Simulation summary

crystal; symmetry; system; expt.; method; remark; result
AlAu3Mn2; P4mm, No. 99; (110) face, 7.1 Å film; -; DFT-r2SCAN; -; "electronic density of states near the Fermi level (within about 0.2 eV) 0.343 states/eV per atom; largest on-site spin moment 4.360 Bohr magnetons"
Co2Nb2Rh; P4/mbm, No. 127; Ni substitutional on Rh (NiRh), 1 in 6; -; DFT-PBEsol; -; substitution energy 0.73 eV
Ga6SSe3Te2; Cm, No. 8; 2D slab, 2 layers; -; PBEsol+D3(BJ); doubtful; ionization potential 5.38 eV
Al5Rh; I4/mcm, No. 140; Ag substitutional on Rh (AgRh), 25% Ag; -; HISS; -; electronic density of states near the Fermi level (within about 0.4 eV) 0.215 states/eV per atom
ZnMoO4; P2/c; Ag substituting for Zn, 1 in 4; -; DFT (LDA); -; "net μ_spin per cell 0.939 Bohr magnetons; largest on-site spin moment 0.385 Bohr magnetons"
AsFeTa; Pnma, No. 62; -; -; DFT-r2SCAN; -; "unit cell dimension a 6.256 Å; lattice parameter b 3.724 Å; c-axis lattice parameter 7.038 Å"
spinel GeNi2O4; -; Cr substitutional on Ni (CrNi), 1 in 8; -; HISS; -; "calculated gap between the highest occupied and lowest unoccupied levels 0.292 eV; net μ_spin per cell 18 Bohr magnetons; largest on-site spin moment 3.288 Bohr magnetons"
VPd3Cu2; P4/mmm; (110) surface, 11.6 Å film; -; DFT-r2SCAN; -; electronic density of states near the Fermi level (within about 0.2 eV) 0.786 states/eV per atom
Bi2CaRh; P4/nmm, No. 129; (100) face, 6.8 Å film; -; DFT-HSE06; -; calculated electronic band gap 0.00 eV
BSc3Sn; R-3m, No. 166; Sb substitutional on Sn (SbSn), 1 in 7; -; DFT-r2SCAN; -; calculated gap between the highest occupied and lowest unoccupied levels 0.000 eV
GeKS4Y; P2_1, No. 4; Se substitutional on S (SeS) (site 3 of 4), 1 in 16; undoped GeKS4Y (P21): band gap = 3.15 eV; HISS; -; "calculated largest energy gap near the Fermi level 3.953 eV; calculated gap between the highest occupied and lowest unoccupied levels 3.953 eV"
HfSe2Te2Ti; P3m1, No. 156; Sb substitutional on Te (SbTe) (site 1 of 4), 1 in 12; -; rVV10; -; electronic density of states near the Fermi level (within about 0.4 eV) 0.452 states/eV per atom